DFT results

With PET-MAD-S 1.6+D3(BJ) (machine-learned potential), we obtain for trigonal CsNaPH (P3m1) an average volume per atom of 26.2 Å³/atom.
Calculations on WSi3O8 (C222) with CHGNet 0.3.0 (machine-learned potential) yield an average volume per atom of 10.0 Å³/atom.
With PET-MAD-S 1.6 (machine-learned potential), we obtain for tetragonal ZrTi4 (I4/m) an average volume per atom of 18.9 Å³/atom.
With PBEsol, we obtain for V3Mo (Fm-3m) an average volume per atom of 13.5 Å³/atom.
Calculations on orthorhombic MoRh2Co (Amm2) with r2SCAN yield an average volume per atom of 13.4 Å³/atom.
With PET-OMat-S (machine-learned potential), we obtain for rhombohedral Ru2Te3 (R-3) an average volume per atom of 22.8 Å³/atom.
Calculations on full-Heusler TiFe2Si with PET-OMat-S (machine-learned potential) yield an average volume per atom of 11.5 Å³/atom.
With PET-OMat-S (machine-learned potential), we obtain for TiTaCo2Al2 (Pm) an average volume per atom of 14.1 Å³/atom.
With MACE-MPA-0 (machine-learned potential), we obtain for FeCo5 (P-62m) an average volume per atom of 11.1 Å³/atom.
Calculations on tetragonal CdHg4S4Te (I-4m2) with PBEsol yield an average volume per atom of 26.9 Å³/atom.
Calculations on orthorhombic Zr2ZnO (Cmcm) with r2SCAN yield an average volume per atom of 15.4 Å³/atom.
Calculations on hexagonal Ba3AlN3 (P63/m) with PET-OMat-S (machine-learned potential) yield an average volume per atom of 23.8 Å³/atom.
With OFR2, we obtain for hexagonal Ru3Ni3GeSi2 (P-62m) an average volume per atom of 12.1 Å³/atom.
With r2SCAN, we obtain for triclinic Sr2CrN3 (P-1) an average volume per atom of 15.6 Å³/atom. As measured, it has a volume of 15.60 Å³/atom (173 K, diffraction).
Calculations on orthorhombic K2LiGaAs2 (Cmce) with PBEsol yield an average volume per atom of 24.3 Å³/atom. When it is measured, the volume is 24.63 Å³/atom (diffraction).
With rVV10, we obtain for monoclinic Hf2ZrSnS8 (C2/m) an average volume per atom of 23.2 Å³/atom.
Calculations on tetragonal MgZnGeSiAs4 (I-4) with r2SCANh yield an average volume per atom of 22.9 Å³/atom.
Calculations on TiNb3C3 (R3m) with r2SCAN yield an average volume per atom of 12.3 Å³/atom.
Calculations on orthorhombic MgCd2S2Se (Imm2) with HSE06 yield an average volume per atom of 25.7 Å³/atom.
Calculations on orthorhombic PdPtCuAl (Fmmm) with mBEEF yield an average volume per atom of 13.4 Å³/atom.
With r2SCAN, we obtain for monoclinic Zr6CN4O (C2) an average volume per atom of 12.3 Å³/atom.
With PBEsol, we obtain for orthorhombic NbRhNi (Amm2) an average volume per atom of 13.8 Å³/atom.
With r2SCAN, we obtain for cubic Hf3VN4 (Pm-3m) (remark: not the ground state) an average volume per atom of 11.2 Å³/atom.
With r2SCAN, we obtain for orthorhombic Sn2CGe (Pmc21) an average volume per atom of 21.7 Å³/atom.
Calculations on monoclinic Hf2Zr2Nb3N7 (C2/m) with PET-OMat-S (machine-learned potential) yield an average volume per atom of 11.6 Å³/atom.
With SevenNet-l3i5 (machine-learned potential), we obtain for orthorhombic BaNi2Zn3 (Cmcm) an average volume per atom of 18.2 Å³/atom.
Calculations on VMo4 (C2/m) with MACE-MPA-0 (machine-learned potential) yield an average volume per atom of 15.3 Å³/atom.
Calculations on monoclinic CsRb2Au3Sb2 (C2/m) with AM05 yield an average volume per atom of 34.1 Å³/atom.
With r2SCAN, we obtain for matlockite-type TbOCl an average volume per atom of 17.2 Å³/atom.
Calculations on hexagonal Ti6PtTe2 (P-62m) with PBEsol yield an average volume per atom of 17.6 Å³/atom.
With r2SCAN, we obtain for In2SbSe (P4/mmm) an average volume per atom of 26.5 Å³/atom.
Calculations on monoclinic Ta4Nb4Cr12Co3Ni (C2/m) with PBEsol yield an average volume per atom of 13.1 Å³/atom.